- In2GaAsSb2 in P3m1, -0.75% biaxial strain in the (0001) plane: HSEsol calculated E<sub>g</sub> 0.00 eV
- MgLa<sub>2</sub>TiO<sub>6</sub> in C2/m, ε_[001] = +2.4%, uniaxial: r2SCAN (remark: without LO-TO splitting) ω<sub>max</sub>(Γ) 713 cm-1; vs expt.: unstrained MgLa2TiO6 (P21/c): highest zone-centre phonon 722.2 cm⁻¹ (powder, Raman)
- cadmium tin nitride in I-42d: r2SCAN cell volume per atom 15.6 A^3/atom
- Li3Lu2ScPt3Sn3 in Imm2: HSE06 cell volume per atom 17.7 A^3/atom
- La<sub>2</sub>Ru<sub>3</sub>Pt in R-3m, keeping the La<sub>2</sub>Ru<sub>3</sub>Co lattice: SevenNet-l3i5 (machine-learned potential) lowest optical phonon frequency at Γ (imaginary shown as negative) 50.81 cm-1
- Heusler TiRu<sub>2</sub>Sn in Fm-3m: LDA D(E) averaged from about 0.2 eV below to about 0.2 eV above E<sub>F</sub> 0.107 states/eV per atom
- CaBi<sub>2</sub>O<sub>6</sub> in P-31m, (0001) in-plane biaxial strain of +1%, no out-of-plane cell relaxation: PBEsol strain energy per atom 2.573 meV atom⁻¹, mean biaxial stress (tension positive) 2.742 GPa
- Cd<sub>3</sub>ZnSeTe<sub>3</sub> in R3m: HISS cell volume per atom 31.5 A^3/atom
- ScRh<sub>3</sub>B<sub>2</sub> in P6/mmm: r2SCAN formation enthalpy -0.72 eV per atom
- CdZn<sub>4</sub>Se<sub>4</sub>Te in Imm2, P = 1.5 GPa: r2SCAN cell volume per atom 24.4 A^3/atom
- Ca<sub>2</sub>SbI in R-3m: r2SCAN θ<sub>D</sub> from the mean sound velocity 204.6 K
- ScInW2N6 in Pm: HSE06 (remark: without LO-TO splitting) ω<sub>max</sub>(Γ) 1004 cm-1